DFT results

## D8₈ Mn₅Si₃
PBE0 results
energy of formation: -0.13 eV per atom
lab value: formation enthalpy = -231 kJ/mol (298 K)

## tetragonal Nb₅Si₃ (I4/mcm)
GGA-PBE results
volume: 16.2 Å³ per atom
lab value: volume = 16.03 Å³/atom (diffraction)